1. monoclinic C8H18N2O4 (C2/m, monoclinic), at p = 4.5 GPa: r2SCAN+D3(BJ) a-axis length 13.15 Å, length of lattice vector b 6.114 Å, lattice parameter c 5.488 Å, crystal density 1.591 g cm⁻³, mean nearest-neighbour (NN) spacing 1.113 Å, shortest H–neighbor distance in the first coordination shell 1.053 Å [experiment: C8H18N2O4 (C2/m): a = 13.17, b = 7.182, c = 5.798 Å (single crystal, 298 K, single-crystal X-ray diffraction, on the paper's own axes)]
2. Zr2NiS4 (Cm), -1.5% uniaxial strain along [010]: r2SCAN meta-GGA a-axis length 13.32 Å, length of lattice vector b 3.631 Å, lattice parameter c 6.336 Å, crystal density 4.568 g cm⁻³, mean nearest-neighbour (NN) spacing 2.359 Å, shortest Zr–neighbor distance in the first coordination shell 2.537 Å
3. orthorhombic C2Ge2TaTi3 (Pmm2, orthorhombic), ε_[001] = -0.8%, uniaxial: r2SCAN meta-GGA a-axis length 3.055 Å, length of lattice vector b 5.764 Å, lattice parameter c 6.463 Å, crystal density 7.206 g cm⁻³, mean nearest-neighbour (NN) spacing 2.303 Å, shortest Ta–neighbor distance in the first coordination shell 2.233 Å
4. tetragonal Cu2FePt (I-4m2, tetragonal): DFT (PBEsol) a-axis length 3.693 Å, lattice parameter c 7.299 Å, crystal density 12.61 g cm⁻³, mean nearest-neighbour (NN) spacing 2.596 Å
5. trigonal Cd4Hg2S3Se3 (P3m1, trigonal), +0.8% biaxial strain parallel to (0001): HSE06 hybrid DFT a-axis length 4.300 Å, lattice parameter c 20.75 Å, crystal density 5.919 g cm⁻³, mean nearest-neighbour (NN) spacing 2.594 Å, shortest S–neighbor distance in the first coordination shell 2.554 Å, maximum first-shell S–neighbour separation r_max 2.602 Å
6. monoclinic CdCo6Hf4Mg3 (Pm, monoclinic): r2SCAN meta-GGA a-axis length 7.330 Å, length of lattice vector b 4.333 Å, lattice parameter c 7.503 Å, crystal density 9.289 g cm⁻³, mean nearest-neighbour (NN) spacing 2.599 Å, conventional-cell β 110.0 °
7. trigonal Cl6CsMnV (P312, trigonal): DFT (PBEsol) a-axis length 6.316 Å, lattice parameter c 7.726 Å, crystal density 2.809 g cm⁻³, mean nearest-neighbour (NN) spacing 2.498 Å
8. orthorhombic CuGe4La2Ni (Amm2, orthorhombic): DFT (PBEsol) a-axis length 4.231 Å, length of lattice vector b 4.284 Å, lattice parameter c 16.89 Å, crystal density 7.493 g cm⁻³, mean nearest-neighbour (NN) spacing 2.571 Å
9. tetragonal Mg2N4SiSn (I-42m, tetragonal), ε_[001] = -0.5%, uniaxial: HSE06 hybrid DFT a-axis length 4.505 Å, lattice parameter c 9.432 Å, crystal density 4.362 g cm⁻³, mean nearest-neighbour (NN) spacing 1.876 Å, shortest N–neighbor distance in the first coordination shell 1.762 Å, maximum first-shell N–neighbour separation r_max 1.762 Å
10. rhombohedral ordered Cd0.125Hg0.875Te (R3m, rhombohedral): r2SCAN meta-GGA a-axis length 4.651 Å, lattice parameter c 91.06 Å, crystal density 7.411 g cm⁻³, mean nearest-neighbour (NN) spacing 2.846 Å
11. Ca3Ga3Si2SbO14 (P321), +3% biaxial strain in the (0001) plane: HSE06 hybrid DFT a-axis length 8.374 Å, lattice parameter c 4.889 Å, crystal density 4.091 g cm⁻³, mean nearest-neighbour (NN) spacing 1.827 Å, shortest Ga–neighbor distance in the first coordination shell 1.836 Å, maximum first-shell Ga–neighbour separation r_max 1.870 Å
12. rhombohedral CdCl6K4 (R-3c, rhombohedral), -3% biaxial strain parallel to (0001): HSE06 hybrid DFT a-axis length 11.88 Å, lattice parameter c 15.32 Å, crystal density 2.564 g cm⁻³, mean nearest-neighbour (NN) spacing 2.830 Å, shortest Cd–neighbor distance in the first coordination shell 2.644 Å, maximum first-shell Cd–neighbour separation r_max 2.644 Å [experiment: unstrained CdCl6K4 (CdCl6K4 type, R-3c): a = 12.105, c = 14.909 Å; unstrained CdCl6K4 (R-3c): density 2.655 g/cm³ (single crystal, 293 K, flotation)]
13. hexagonal CTi (P63/mmc, hexagonal), at p = 8 GPa: r2SCAN meta-GGA a-axis length 3.008 Å, lattice parameter c 5.321 Å, crystal density 4.769 g cm⁻³, mean nearest-neighbour (NN) spacing 2.188 Å, shortest C–neighbor distance in the first coordination shell 2.188 Å, maximum first-shell C–neighbour separation r_max 2.188 Å [experiment: CTi (cubic, Fm-3m) at ambient pressure: density 4.92 g/cm³ (theoretical); CTi (hexagonal martensite, P63/mmc) at ambient pressure: a = 3.06 Å (deformation-induced martensite)]
14. MgCu2ZnO4 (Pmm2), Pmm2 order with 67% unlike pairs: r2SCAN meta-GGA a-axis length 3.759 Å, length of lattice vector b 4.066 Å, lattice parameter c 5.630 Å, crystal density 5.419 g cm⁻³, mean nearest-neighbour (NN) spacing 1.991 Å
15. Pt4MgGa5 (Cm): r2SCAN meta-GGA a-axis length 12.95 Å, length of lattice vector b 4.229 Å, lattice parameter c 7.317 Å, crystal density 11.58 g cm⁻³, mean nearest-neighbour (NN) spacing 2.554 Å, conventional-cell β 124.4 °
16. trigonal CoCu2Pt2 (P-3m1, trigonal), ε_[0001] = +2.4%, uniaxial: DFT (PBEsol) a-axis length 2.650 Å, lattice parameter c 10.77 Å, crystal density 14.61 g cm⁻³, mean nearest-neighbour (NN) spacing 2.595 Å, shortest Pt–neighbor distance in the first coordination shell 2.633 Å, maximum first-shell Pt–neighbour separation r_max 2.705 Å
17. FeTi2Si2 (C2/m): r2SCAN meta-GGA a-axis length 9.321 Å, length of lattice vector b 3.769 Å, lattice parameter c 8.920 Å, crystal density 4.982 g cm⁻³, mean nearest-neighbour (NN) spacing 2.362 Å, conventional-cell β 117.9 °
18. MgPd4Ag4 (I4/mmm), -1.5% biaxial strain in the (110) plane: r2SCAN meta-GGA a-axis length 8.431 Å, lattice parameter c 4.030 Å, crystal density 10.23 g cm⁻³, mean nearest-neighbour (NN) spacing 2.802 Å, shortest Ag–neighbor distance in the first coordination shell 2.797 Å, maximum first-shell Ag–neighbour separation r_max 2.862 Å
19. tetragonal InSe (I4/mmm, tetragonal), -2% biaxial strain parallel to (110): r2SCAN meta-GGA a-axis length 4.155 Å, lattice parameter c 11.28 Å, crystal density 6.614 g cm⁻³, mean nearest-neighbour (NN) spacing 2.618 Å, shortest In–neighbor distance in the first coordination shell 2.618 Å, maximum first-shell In–neighbour separation r_max 2.993 Å [experiment: unstrained InSe (phase not stated): density 5.55 g/cm³]
20. tetragonal Ge7La4Ni6Pt2Si (I-42m, tetragonal): r2SCAN meta-GGA a-axis length 5.933 Å, lattice parameter c 19.83 Å, crystal density 8.730 g cm⁻³, mean nearest-neighbour (NN) spacing 2.574 Å
21. orthorhombic Cd2Hg2MgTe5 (Imm2, orthorhombic), +3% biaxial strain parallel to (001): HSE06 hybrid DFT a-axis length 4.773 Å, length of lattice vector b 4.773 Å, lattice parameter c 31.30 Å, crystal density 6.002 g cm⁻³, mean nearest-neighbour (NN) spacing 2.848 Å, shortest Mg–neighbor distance in the first coordination shell 2.817 Å
22. monoclinic AlGa3N3Sb (Pm, monoclinic): r2SCAN meta-GGA a-axis length 5.190 Å, length of lattice vector b 3.256 Å, lattice parameter c 7.457 Å, crystal density 5.271 g cm⁻³, mean nearest-neighbour (NN) spacing 1.999 Å, conventional-cell β 91.13 °
23. TaRh2 (Pnma): r2SCAN meta-GGA a-axis length 5.476 Å, length of lattice vector b 4.014 Å, lattice parameter c 8.220 Å, crystal density 14.22 g cm⁻³, mean nearest-neighbour (NN) spacing 2.657 Å, minimum pair distance r_min around Rh sites 2.656 Å
24. tetragonal AuBa5Zn4 (P4/mmm, tetragonal): r2SCAN meta-GGA a-axis length 4.032 Å, lattice parameter c 20.55 Å, crystal density 5.691 g cm⁻³, mean nearest-neighbour (NN) spacing 3.499 Å, shortest Au–neighbor distance in the first coordination shell 3.468 Å, maximum first-shell Au–neighbour separation r_max 3.468 Å